Q: What does DFT (r2SCAN) give for hexagonal Y3O2Cl in P6_3/mmc, no. 194?
A: The spin polarisation of the current, negative for the minority spin is 0.00 %, the lowest plasma frequency of any direction is 1.28 eV, the highest plasma frequency of any direction is 1.74 eV, the resistivity times mean free path is 69.4 10⁻¹⁶ Ω m², the resistivity times mean free path, along the best axis is 60.8 10⁻¹⁶ Ω m² and the resistivity times mean free path, along the worst axis is 96.5 10⁻¹⁶ Ω m².

Q: What does hybrid DFT (HSE06) give for orthorhombic Cs2GaP in Fmmm, no. 69?
A: The calculated band gap is 0.0 eV.

Task: estimate the DFT (r2SCAN) result for tetragonal LaPaO4 in I4_1/amd, no. 141.
Answer: volume 14 Å³/atom

Q: What does DFT (r2SCAN) give for the (001) surface of Sr2HfTa3O7 in I4mm?
A: The surface energy is 0.9 J/m2.

Q: What does DFT (r2SCAN) give for tetragonal Be3MnS4 in I-42m, no. 121?
A: The bulk modulus is 86 GPa.

Task: estimate the r2SCAN+U result for YNi2InO7 in Imma.
Answer: density 6.29 g/cm³ and energy above competing phases 64 meV/atom

Q: What does DFT (r2SCAN) give for the (001) surface of Ba9Pb16Zr8O25Se2S14 in I4/mmm?
A: The surface energy is 0.2 J/m2.

Q: What does DFT (r2SCAN) give for cubic Tl4Al3Si3O12F in P-43n, no. 218?
A: The shear modulus is 26 GPa and the Young's modulus is 70 GPa.

Task: estimate the DD-r2SCANH with spin-orbit coupling result for CsRb2GaOS2 in P21/c.
Answer: calculated band gap 5.1 eV

When Fe2O3 (corundum type, R-3c) is measured, the bulk modulus is 219 GPa (single crystal, 300 K, single-crystal X-ray diffraction).
Q: What does r2SCAN+U give for Fe2O3 in C2/m?
A: The bulk modulus is 173 GPa.

Task: estimate the hybrid DFT (HSE06) result for rhombohedral AuIrS2 in R-3m, no. 166.
Answer: calculated least direct gap 2.50 eV

Task: estimate the DFT (r2SCAN) result for the (101) surface of Hf2Mo2C3 in C2/m.
Answer: work function 3.8 eV

Task: estimate the r2SCAN+D4 result for ZrBr2 in P63/mmc.
Answer: net moment 0.0 μB/atom

Q: What does isotropic Eliashberg theory in PBEsol give for tetragonal Tc5Si3 in I4/mcm, no. 140?
A: The superconducting temperature by isotropic Eliashberg theory is 11.7 K.

Task: estimate the DFT (r2SCAN) result for monoclinic MgCu6Zn5 in C2/m, no. 12.
Answer: density 7.92 g/cm³, energy above competing phases 31 meV/atom, cohesive energy 2.80 eV/atom and states at Fermi level 0.23 per eV per atom

Measurements on Li2O2 (P63/mmc) find a bulk modulus of 94.77 GPa (powder, synchrotron XRD in a diamond anvil cell to 57 GPa).
Q: What does DFT (r2SCAN) give for hexagonal Li2O2 (dilithium peroxide) in P-62m, no. 189?
A: The bulk modulus is 82 GPa.

Task: estimate the DFT (r2SCAN) result for monoclinic Nd2NiPdO5 in P2/m, no. 10.
Answer: energy of formation -2.4 eV/atom

In experiments on TeSeO4 (Cc), the density is 4.927 g/cm³ (X-ray diffraction).
Task: estimate the HSE06+D3 result for tetragonal TeSeO4 in P4_2/m, no. 84.
Answer: calculated least direct gap 4.90 eV, density 5.02 g/cm³ and energy above competing phases 34 meV/atom

Experiment gives AlSeBr (monoclinic, P21/m) a density of 2.98 g/cm³.
Q: What does r2SCAN+rVV10 give for rhombohedral AlSeBr in R3m, no. 160?
A: The density is 3.78 g/cm³, the energy above competing phases is -13 meV/atom and the cohesive energy is 3.76 eV/atom.

Q: What does r2SCAN+U give for monoclinic Pb2MoO4 in P2_1/c, no. 14?
A: The calculated least direct gap is 1.47 eV and the calculated band gap with spin-orbit coupling is 1.29 eV.

Task: estimate the DFT (r2SCAN) result for monoclinic PbMgSi2O6 in C2/c, no. 15 (temperature: 300).
Answer: lattice thermal conductivity along c at 300 K by the Boltzmann equation in r2SCAN 5.67 W/(m K)

Q: What does PBEsol, with the gap widened to HSE06's give for AgAl3As2Se2 in P-4m2?
A: The electronic permittivity with the gap widened to HSE06's is 6.9 and the static permittivity with the gap widened to HSE06's is 9.1.

Task: estimate the DFT (r2SCAN) result for triclinic In6SnO7(OH)7 in P1, no. 1.
Answer: bulk modulus 139 GPa

Task: estimate the phonons alone in r2SCAN, at 300 K result for tetragonal Sc2ON in P4/nmm, no. 129 (spin-orbit: if heavy).
Answer: phonon-limited resistivity at 300 K in r2SCAN, with any correction for spin-orbit coupling 16.61 μΩ cm and mean free path of electrons at 300 K in r2SCAN, with any correction for spin-orbit coupling 8.4 nm

Q: What does DD-r2SCANH with spin-orbit coupling give for yttrium zirconate pyrochlore?
A: The excess of the least direct gap over the band gap by DD-r2SCANH is 0.02 eV.

Task: estimate the DFT (r2SCAN) result for orthorhombic CsPt9AgGeAs2 in Amm2, no. 38.
Answer: density 13.92 g/cm³, energy above competing phases 16 meV/atom, cohesive energy 4.91 eV/atom and states at Fermi level 0.41 per eV per atom

Task: estimate the DFT (r2SCAN) result for orthorhombic CrRuB8 in Fdd2, no. 43.
Answer: largest atomic moment 0.74 μB, magnetisation 0.00 T and size of the spin polarisation at Fermi level 0.00 %

Task: estimate the DFT (r2SCAN) result for tetragonal CuAl2 (copper dialuminide) in P4/mmm, no. 123.
Answer: resistivity at 300 K of a square wire 8 nm wide in r2SCAN, with any correction for spin-orbit coupling 12.5 μΩ cm, Drude lifetime of the electrons at 300 K in r2SCAN, with any correction for spin-orbit coupling 15.6 fs, phonon-limited resistivity at 77 K by Ziman's formula in r2SCAN, with any correction for spin-orbit coupling 0.79 μΩ cm, plasma energy in r2SCAN, with any correction for spin-orbit coupling 7.30 eV, rise of the phonon-limited resistivity with temperature at 300 K in r2SCAN, with any correction for spin-orbit coupling 0.384 % per K and ratio of the highest to the lowest resistivity by direction in r2SCAN, with any correction for spin-orbit coupling 2.53

Q: What does DFT (r2SCAN) give for rhombohedral Mg5SiAs2 in R-3m, no. 166?
A: The energy of formation is -0.5 eV/atom.

Task: estimate the r2SCAN+U result for monoclinic Ba2MnO3 in C2/c, no. 15.
Answer: calculated least direct gap 2.78 eV and calculated band gap with spin-orbit coupling 2.74 eV

Task: estimate the DFT (PBEsol) result for trigonal Hf2N (dihafnium nitride) in P-3m1, no. 164.
Answer: bulk modulus 184 GPa

Task: estimate the DFT (r2SCAN) result for a (111) slab of orthorhombic GdTaO3 in Amm2, no. 38 (remark: may be polar).
Answer: surface energy 1.6 J/m2